| Compound | Symmetry | System | lab value | Theory | Remark | Result |
|---|---|---|---|---|---|---|
| AlGa2AsSb2 | P3m1, no. 156 | - | - | PBEsol | - | volume 27 Å³/atom |
| Ni2Dy2Te | P-6m2, no. 187 | - | - | HSE12s | - | maximum site-projected spin moment 5.071 μ_B |
| PtMgSrGe2 | I-4m2, no. 119 | under biaxial strain of +0.75% in the (001) plane | - | BEEF-vdW | - | DOS near EF (about ±0.2 eV) 0.364 states/eV per atom; total energy per atom referenced to zero strain 0.772 meV per atom; mean in-plane normal stress in the tension-positive convention 0.788 GPa |
| Sc2SbTe | R-3m, no. 166 | - | - | r²SCAN | without LO-TO splitting | highest Γ-point phonon frequency 215 cm⁻¹ |
| In3B4P6As | R3m, no. 160 | - | - | PET-OMat-S (machine-learned potential) | - | lowest ω_opt(Γ) (< 0 if imaginary) 31.39 cm⁻¹ |
| Pt2SnS2TeSe3 | Cm, no. 8 | - | - | LDA | doubtful: it includes the strain energy of another functional's geometry | ΔHf -0.4 eV/atom |
| InGa5Sb3As3 | P3m1 | - | - | PBEsol | - | volume 27 Å³/atom |
| ZrPbSc2O6 | R3, no. 146 | - | - | HSE06 | - | volume 13 Å³/atom |
| LaNi2P2 | I4/mmm | at 5 GPa | - | optB88-vdW | - | DOS near EF (about ±0.2 eV) 0.371 states/eV per atom |
| Hf3Se4Te2 | C2/m, no. 12 | under biaxial strain of -3% in the (100) plane | - | LDA | - | DOS near EF (about ±0.2 eV) 0.184 states/eV per atom |
| Ba2LaS3 | P-3m1 | on the lattice of Ca2LaS3 | - | r2SCAN+SOC | - | theoretical band gap 0.0 eV |
| WTaNbRu3 | P4mm | - | - | MACE-MPA-0 (machine-learned potential) | - | lowest ω_opt(Γ) (< 0 if imaginary) 50.95 cm⁻¹ |
| GaAl2N3 | P3m1 | -1% uniaxial strain along [0001] | - | PBEsol | - | total energy per atom referenced to zero strain 1.436 meV per atom; σ (uniaxial, tension positive) -3.957 GPa |
| HfZr3O8 | P1 | - | - | PBEsol | - | direction-averaged optical dielectric constant 5.426; n∞ (orientational average) 2.329 |
| TiAgNaRb2S4 | C222, no. 21 | lattice fixed to that of Rb2NaAgTiSe4 | - | PBEsol | - | lowest ω_opt(Γ) (< 0 if imaginary) 12.56 cm⁻¹; direction-averaged optical dielectric constant 3.868; n∞ (orientational average) 1.967 |
| MoCrN | P4/nmm | - | - | HSE12s | - | C33 626.3 GPa; C44 100.4 GPa; VRH Poisson's ratio 0.292; longitudinal wave velocity of the polycrystalline aggregate 8.152 km s⁻¹; vt (polycrystal) 4.417 km s⁻¹; elastic-constant Debye temperature TD 676.1 K |
| ZrAg2F6 | P-31m, no. 162 | - | - | LDA | - | theoretical band gap 2.2 eV |
| PdZr2N | R3m, no. 160 | lattice fixed to that of Ti2PdN | - | r²SCAN | - | DOS near EF (about ±0.2 eV) 0.400 states/eV per atom; mean carrier speed at the Fermi energy 4.285 10⁵ m/s; unscreened plasma energy averaged over polarisation directions 4.053 eV; in-plane Drude plasma frequency 4.745 eV; intraband plasma energy for polarisation parallel to the c axis 2.060 eV; product of resistivity and electron mean free path, averaged over directions 15.84 10⁻¹⁶ Ω m² |
| In4NAs3 | Amm2 | - | - | SevenNet-0 (machine-learned potential) | - | lowest ω_opt(Γ) (< 0 if imaginary) 34.94 cm⁻¹ |
| Zn3MgGe4O12 | C2, no. 5 | - | - | rMS-RPBEl | doubtful | reciprocal of the direction-averaged inverse hole effective mass 2.053 m_0 |
| AlTaTiC | P-3m1, no. 164 | - | - | r²SCAN | - | volume 14 Å³/atom |
| NiCoB2 | Amm2, no. 38 | - | - | HSE06 | - | theoretical band gap 0.0 eV |
| Sn3NO4F3 | R3, no. 146 | - | - | HSE06 | - | calculated density 3.933 g/cm3; mean nearest-neighbour distance 1.757 Å; minimum first-shell distance around O 1.243 Å; largest O–ligand distance in the first coordination shell 2.117 Å |
| RuNb3 | Immm, no. 71 | - | - | PBEsol | - | DOS near EF (about ±0.2 eV) 0.608 states/eV per atom; mean carrier speed at the Fermi energy 5.221 10⁵ m/s; unscreened plasma energy averaged over polarisation directions 6.021 eV; product of resistivity and electron mean free path, averaged over directions 9.239 10⁻¹⁶ Ω m²; total-energy difference E − E_P4/mmm 20.05 meV per atom |
| NbP4 | C2/c, no. 15 | - | - | PBEsol | - | ΔHf -0.4 eV/atom |
| ilmenite-type ZnSiO3 | R-3 | - | ZnSiO3 (phase not stated): formation enthalpy = -1262 kJ/mol | PBEsol | - | ΔHf -2.3 eV/atom |
| Sr3PBr3 | Pm-3m | - | - | r2SCAN+SOC | - | ΔHf -2.2 eV/atom |
| InAuZr | P6_3mc, no. 186 | - | - | HSE06 | - | ΔHf -0.5 eV/atom |
| Hf6PtAl2 | P-62m | at 8 GPa | - | OFR2 | - | theoretical band gap 0.0 eV |
| Ta2HfN | P4/nmm, no. 129 | - | - | PET-OMat-S (machine-learned potential) | - | lowest ω_opt(Γ) (< 0 if imaginary) 73.64 cm⁻¹ |
| 1T-SnSe2 | P-3m1 | - | volume = 25.73 Å³/atom (diffraction) | r2SCAN+rVV10 | - | volume 26 Å³/atom |
| B1 ZnO | - | -1% axial strain in the [111] direction | unstrained ZnO (P63mc): band gap = 3.37 eV (powder, 10 K, photoluminescence) | vdW-DF-cx | - | theoretical Eg (direct) 2.250 eV |